| Compound | Symmetry | observed | Method | Remark | Result |
|---|---|---|---|---|---|
| tetragonal Ru2Ge3 | - | band gap 0.34 eV (tetragonal high-temperature phase, high-temperature phase, gap derived from resistivity, resistivity vs temperature) | HSE06 | - | calculated minimum direct energy gap 0.78 eV; calculated band-gap energy (incl. SOC) 0.78 eV |
| ScCrV2O6 | R3 | - | HSE06 | - | calculated minimum direct energy gap 2.90 eV; D_calc 4.74 g/cc; signed distance to the hull of all other phases (positive above) 34 meV per atom |
| Cs1 Te2 Tl1 | I4/mcm, tetragonal | - | HSE06 | - | calculated minimum direct energy gap 1.51 eV |
| Al1 F4 | I41/amd, tetragonal | - | HSE06 | - | calculated minimum direct energy gap 7.07 eV |
| I2 K2 Sr1 Te1 | Ibam, orthorhombic | - | HSE06 | - | calculated minimum direct energy gap 3.55 eV |
| yttrium niobate (YNbO4) | P2/c, monoclinic | YNbO4 (C2/c): band gap 4.1 eV (powder, absorption edge and luminescence excitation); YNbO4 (monoclinic fergusonite, C2/c): band gap 4.55 eV (powder, UV-vis diffuse reflectance) | HSE06 | - | calculated minimum direct energy gap 5.32 eV; calculated band-gap energy (incl. SOC) 4.97 eV |
| Cu3 Li4 P4 Ta1 | P-43m, cubic | - | HSE06 | - | calculated minimum direct energy gap 2.34 eV |
| Ag1 B3 La2 Na2 O9 | Ima2, orthorhombic | - | HSE06 | - | calculated minimum direct energy gap 4.68 eV |
| Ga2 Hg1 O4 | Fd-3m, cubic | - | HSE06 | - | calculated minimum direct energy gap 2.22 eV; calculated band-gap energy (incl. SOC) 2.13 eV; D_calc 8.20 g/cc; signed distance to the hull of all other phases (positive above) 44 meV per atom |
| ordered Sn0.5Ge0.5F2 | Aem2, orthorhombic | - | HSE06 | - | calculated minimum direct energy gap 5.13 eV; calculated band-gap energy (incl. SOC) 5.12 eV |
| Ba3 Cs1 Ir1 O13 Rb1 Ta3 | Amm2, orthorhombic | - | HSE06 | - | calculated minimum direct energy gap 1.89 eV |
| LiCd2InSe2S2 | Pmc21 | - | HSE06 | - | calculated minimum direct energy gap 1.94 eV |
| Mg2SnSiN4 | Pc | - | HSE06 | - | calculated minimum direct energy gap 3.82 eV; calculated band-gap energy (incl. SOC) 3.63 eV |
| Zn3Ga2Sn2SiN8 | Pc | - | HSE06 | - | calculated minimum direct energy gap 2.43 eV; calculated band-gap energy (incl. SOC) 2.43 eV |
| zinc oxide (ZnO) | P3m1, trigonal | ZnO (P63mc): band gap 3.2 eV (bulk); ZnO (hexagonal (6mm), P63mc): density 5.68 g/cm³ (single crystal) | HSE06 | - | calculated minimum direct energy gap 2.42 eV; D_calc 5.74 g/cc; signed distance to the hull of all other phases (positive above) 34 meV per atom |
| B3 S1 Se2 | C2/m, monoclinic | - | HSE06 | - | calculated minimum direct energy gap 4.22 eV; calculated band-gap energy (incl. SOC) 3.44 eV; D_calc 3.47 g/cc; signed distance to the hull of all other phases (positive above) 20 meV per atom |
| Cd10 Mg4 Sn1 Te16 | Cm, monoclinic | - | HSE06 | - | calculated minimum direct energy gap 1.19 eV |
| orthorhombic strontium plumbate | - | band gap 1.76 eV (optical) | HSE06 | - | calculated minimum direct energy gap 1.38 eV |
| B-niobium pentoxide | - | Nb2O5 (orthorhombic, Pbam): band gap 3.5 eV | HSE06 | - | calculated minimum direct energy gap 4.16 eV |
| Br2 Cd1 I2 In1 Na1 | Pnma, orthorhombic | - | HSE06 | - | calculated minimum direct energy gap 3.00 eV; calculated band-gap energy (incl. SOC) 2.78 eV |
| Ag1 Ho1 O6 Ti2 | Pm, monoclinic | - | HSE06 | 4f levels left out | calculated minimum direct energy gap 2.92 eV; calculated band-gap energy (incl. SOC) 2.88 eV |
| Ba2 Be1 Sb2 | Ibam, orthorhombic | - | HSE06 | - | calculated minimum direct energy gap 1.02 eV; calculated band-gap energy (incl. SOC) 0.71 eV |
| Cd1 In2 N4 Si1 | Pmn21, orthorhombic | - | r²SCAN | - | calculated minimum direct energy gap 1.40 eV |
| MgSeO3·3H2O | P213, cubic | - | HSE06 | - | calculated minimum direct energy gap 6.59 eV |